Calculated properties

crystal  space group  case  method  remark  result  measured
Ni7PdSi8  Cm  ε_biax = -1% in the (001) plane  DFT (PBEsol)  -  lattice parameter a 10.26 Å; unit cell dimension b 6.639 Å; c 7.638 Å; mass per unit volume 6.381 g/cm3; average nearest-neighbor distance 2.274 Å; min. Ni–1NN distance 2.243 Å  -
Ga2AlPAs2  I-4m2  +1% biaxial strain in the (001) plane  DFT (r2SCAN)  -  strain energy per atom 1.720 meV per atom; mean in-plane stress σ_∥ (positive = tensile) 1.263 GPa  -
W4Se7Te  Cm  ε_biax = +1.2% in the (100) plane  GFN1-xTB (tight binding)  doubtful  CBM effective mass 0.57 m₀  -
MnTe  P63/mmc  at 16 GPa  DFT (LDA)  doubtful  average volume per atom 15.3 Å3/atom  MnTe (Fm-3m) at ambient pressure: volume 26.73 Å³/atom (diffraction)
Cu2FeMo  Pmmm  -  DFT (PBEsol)  -  formation energy from the elements 0.25 eV atom⁻¹  -
Al3Hf4  P6/mmm  -  DFT (r2SCAN)  -  density of electronic states g(E) within roughly 0.2 eV on either side of the Fermi level 0.363 states/eV per atom  -
Li2MnV3O8  P63mc  +4.5% shear strain between [1-100] and [0001]  SCAN  -  maximum local spin moment 4.155 Bohr magnetons  -
Hf3ZrSi8  Amm2  -  DFT (PBEsol)  -  average volume per atom 16.1 Å3/atom  -
Cs2SnBr3I3  Fmm2  +1.5% shear strain between [001] and [010]  PET-OMat-S (machine-learned potential)  -  strain energy per atom 0.148 meV per atom; shearing stress (τ) 0.068 GPa  -
GaCuCoCr  P4mm  at 12 GPa  DFT (r2SCAN)  -  density of electronic states g(E) within roughly 0.4 eV on either side of the Fermi level 0.507 states/eV per atom; maximum local spin moment 3.415 Bohr magnetons  -
NbTaLiNaO6  R3  -  RPBE  -  hole effective mass (harmonic mean over directions) 3.247 m₀  -
CuY2O4  I4/mmm  -  SevenNet-l3i5 (machine-learned potential)  -  average volume per atom 12.7 Å3/atom  -
L12 AgCu3  Pm-3m  -  DFT (PBEsol)  without LO-TO splitting  maximum zone-center phonon frequency (no LO-TO splitting) 233 cm-1  -
Sn2CSi5  Cmm2  at 4 GPa  DFT (r2SCAN)  -  maximum distance from Sn to its first-shell neighbors 2.514 Å; change in cell volume -3.992 %  -
cubic BZO  -  -  DFT (PBE)  -  c44 87.50 GPa; ν_H 0.238; aggregate compressional wave velocity V_P 6.773 km/s; transverse sound velocity v_t of the polycrystalline aggregate 3.971 km/s; Debye temperature from elastic constants 527.5 K  Poisson's ratio 0.237 (polycrystal, 96% dense, 298 K), Debye temperature 544 K (from elastic constants, ultrasonic pulse echo)
TaLi2SbO6  P4/m  -  RPBE  -  average volume per atom 11.7 Å3/atom  -